DFT results

Task: estimate the PBEsol result for Ge2SiC3 (#8).
Answer: V/N 13.3 Å³/atom

Q: What does PBEsol give for In5AlN4As2 (Cm)?
A: The V/N is 18.2 Å³/atom.

Task: estimate the PET-MAD-S 1.6 (machine-learned potential) result for In2AlGaO6 (R3) (-1% biaxial strain in the (0001) plane).
Answer: V/N 10.5 Å³/atom

Task: estimate the PBE result for AgAlB4C4 (P2/m) (-0.5% uniaxial strain along [001]).
Answer: V/N 9.6 Å³/atom

Q: What does PBEsol give for MnCs2Se2 (#72)?
A: The V/N is 35.4 Å³/atom.
Experiment gives MnCs2Se2 (Ibam) a volume of 36.33 Å³/atom (diffraction).

Task: estimate the LDA+U result for half-Heusler LaPtBi (F-43m).
Answer: V/N 26.4 Å³/atom

Q: What does r2SCAN give for Pd2SbHg (#225)?
A: The V/N is 18.3 Å³/atom.

Q: What does rigid-ion Morse (force field) give for SnZnCu2O4 (#164) (biaxially strained by +1.5% in the (0001) plane)?
A: The V/N is 13.6 Å³/atom.

Q: What does PBEsol give for rock-salt zinc telluride (#225)?
A: The V/N is 22.4 Å³/atom.
Experiment gives ZnTe (F-43m) a volume of 28.22 Å³/atom (diffraction).

Q: What does PBE give for fcc copper?
A: The V/N is 11.9 Å³/atom.
In experiments on Cu (Fm-3m), the volume is 11.50 Å³/atom (diffraction).

Task: estimate the PET-OMAD-S (machine-learned potential) result for TiSnBa2O6 (#123).
Answer: V/N 13.3 Å³/atom

Task: estimate the PBE result for Ni8Cr12V3B6 (#225).
Answer: V/N 10.4 Å³/atom

Task: estimate the PBE result for TlGaTe2 (thallium gallium telluride) (#140) (uniaxially strained by -1.5% along [001]).
Answer: V/N 31.9 Å³/atom
In the lab, unstrained TlGaTe2 (I4/mcm) shows a volume of 30.48 Å³/atom (diffraction).

Q: What does PET-OMat-S (machine-learned potential) give for ordered Ge1.5Si1.5N4 (#174) (biaxially strained by +1.2% in the (0001) plane)?
A: The V/N is 11.8 Å³/atom.

Q: What does LDA give for AlCsSiO4 (#30)?
A: The V/N is 15.3 Å³/atom.
In experiments on AlCsSiO4 (Pna21), the volume is 16.22 Å³/atom (diffraction).

Task: estimate the PET-OMAD-S (machine-learned potential) result for HfPdO3 (#148).
Answer: V/N 12.2 Å³/atom

Q: What does SevenNet-l3i5 (machine-learned potential) give for cubic cesium lead fluoride (#221)?
A: The V/N is 23.5 Å³/atom.
Measurements on it find a volume of 21.77 Å³/atom (diffraction).

Q: What does LDA give for zinc-blende InSb (F-43m) (+1.5% biaxial strain in the (001) plane)?
A: The V/N is 34.1 Å³/atom.
Measurements on unstrained InSb (F-43m) find a volume of 33.85 Å³/atom (diffraction).

Q: What does PBEsol give for Ni6In2BiSb (Pmm2) (-1% biaxial strain in the (100) plane)?
A: The V/N is 15.4 Å³/atom.

Task: estimate the PBEsol result for ordered Ge0.5Si0.5O2 (#14) (uniaxially strained by +1.5% along [001]).
Answer: V/N 8.7 Å³/atom

Q: What does PBE give for Ga5AlP6 (P3m1)?
A: The V/N is 20.9 Å³/atom.

Task: estimate the PET-OMAD-S (machine-learned potential) result for Al4CuRu (#123).
Answer: V/N 16.3 Å³/atom

Task: estimate the PET-MAD-S 1.6 (machine-learned potential) result for ZnGeP2 (zinc germanium phosphide) (#160).
Answer: V/N 20.1 Å³/atom
In the lab, ZnGeP2 (I-42d) shows a volume of 20.05 Å³/atom (diffraction).

Task: estimate the PET-OMAD-S (machine-learned potential) result for ordered Sn0.4Ge0.3Si0.3 (#44) (uniaxially strained by -0.75% along [001]).
Answer: V/N 26.2 Å³/atom

Task: estimate the PET-MAD-S 1.6 (machine-learned potential) result for ordered Sn0.375Si0.125Ge0.5 (#8).
Answer: V/N 27.2 Å³/atom

Q: What does EAM (force field) give for Pd2Fe3 (#139)?
A: The V/N is 12.7 Å³/atom.

Task: estimate the r2SCAN result for MgGeO3 (magnesium metagermanate) (#155) (biaxially strained by +0.8% in the (11-20) plane).
Answer: V/N 9.7 Å³/atom
As measured, unstrained MgGeO3 (C2/c) has a volume of 10.88 Å³/atom (293 K, diffraction).

Q: What does PBEsol give for NiIn2S4 (Fd-3m) (-0.75% uniaxial strain along [111])?
A: The V/N is 19.9 Å³/atom.

Task: estimate the PET-MAD-S 1.6+D3(BJ) (machine-learned potential) result for CuAu-ordered Ga0.5Al0.5N (uniaxially strained by -3% along [001]).
Answer: V/N 10.7 Å³/atom

Q: What does PBEsol give for Co3RhFe4 (#123) (biaxially strained by -3.6% in the (001) plane)?
A: The V/N is 11.3 Å³/atom.

Task: estimate the MACE-MPA-0 (machine-learned potential) result for Ti4C3N (#166) (biaxially strained by -0.75% in the (0001) plane).
Answer: V/N 9.9 Å³/atom

Q: What does revPBE give for orthorhombic perovskite barium titanate (biaxially strained by -2.4% in the (100) plane)?
A: The V/N is 13.4 Å³/atom.
In experiments on unstrained BaTiO3 (Amm2), the volume is 12.87 Å³/atom (diffraction).